DFT results

Compound; Space group; Case; experiment; Theory; Result
D022 vanadium trialuminide; I4/mmm; -; a = 3.78, c = 8.322 Å (tetragonal); GGA-PBE; "a-axis length 3.767 Å; c lattice constant 8.312 Å; density ρ 3.713 g/cm3; mean nearest-neighbour distance 2.664 Å"
Sr2ZnTeO6; C2/m; (001) plane strained biaxially by +1.5%; Sr2ZnTeO6 (C2/m): b = 5.62 Å (room-temperature powder XRD, on the paper's own axes); GGA-PBEsol; "a-axis length 9.848 Å; unit-cell edge length b 5.689 Å; c lattice constant 5.664 Å; density ρ 6.020 g/cm3; mean nearest-neighbour distance 2.073 Å; smallest first-neighbour distance of strontium 2.506 Å"
Co6Sn4C; P6_3/mmc; -; -; GGA-PBE; "a-axis length 5.296 Å; c lattice constant 13.16 Å"
SnSeN2S; I-4m2; -; -; GGA-PBEsol; "a-axis length 3.556 Å; c lattice constant 12.19 Å; density ρ 5.554 g/cm3; mean nearest-neighbour distance 2.106 Å; smallest first-neighbour distance of sulfur 2.515 Å; d_max from S to its first coordination shell 2.515 Å"
ordered Hf0.25Ti0.75O2; P2; uniaxially strained by -1% along [001]; -; GGA-PBEsol; "a-axis length 4.660 Å; unit-cell edge length b 5.560 Å; c lattice constant 4.911 Å; density ρ 5.874 g/cm3; mean nearest-neighbour distance 1.888 Å; smallest first-neighbour distance of oxygen 1.857 Å"
Ag3In3AuSb; Pmm2; -; -; GGA-PBEsol; "a-axis length 4.197 Å; unit-cell edge length b 9.087 Å; c lattice constant 4.415 Å; density ρ 9.731 g/cm3; mean nearest-neighbour distance 2.868 Å"
Zn3S2Se; P3m1; under an applied pressure of 4 GPa; -; GGA-PBE; "a-axis length 3.850 Å; c lattice constant 9.442 Å; density ρ 4.647 g/cm3; mean nearest-neighbour distance 2.336 Å; mean bond length between the Zn site and its 4 nearest neighbours 2.360 Å"
La3GdO6; P3m1; -; -; LDA; "a-axis length 3.837 Å; c lattice constant 11.79 Å; density ρ 7.399 g/cm3; mean nearest-neighbour distance 2.357 Å"